Fe$_3$Al (triiron aluminide) (space group P4/mmm) / r2SCAN / elastic shear modulus: 46 GPa / Young's modulus (Y): 126 GPa [observed: Fe3Al (D03, Fm-3m): Young's modulus = 141 GPa (298 K)]
Ta$_2$Te (space group P4/nmm) / PBEsol / elastic shear modulus: 27 GPa / Young's modulus (Y): 70 GPa
FeNi$_2$Si$_3$ (space group P-3m1) / r2SCAN / elastic shear modulus: 33 GPa / Young's modulus (Y): 94 GPa
FN$_3$SrTh$_2$ (space group R-3m) / r2SCAN+rVV10 / elastic shear modulus: 52 GPa / Young's modulus (Y): 137 GPa
AsGeSnTe (space group P4/mmm) / r2SCAN+rVV10 / elastic shear modulus: 39 GPa / Young's modulus (Y): 97 GPa
CdGaLiS$_3$ (space group Pnnm) / r2SCAN+rVV10 / elastic shear modulus: 16 GPa / Young's modulus (Y): 42 GPa
TiCoSb (space group Pnma) / r2SCAN / elastic shear modulus: 54 GPa / Young's modulus (Y): 142 GPa [observed: TiCoSb (F-43m): Young's modulus = 196 GPa (sound velocities)]
MgNi$_4$P$_2$ (space group P4$_2$/mnm) / r2SCAN / elastic shear modulus: 64 GPa / Young's modulus (Y): 171 GPa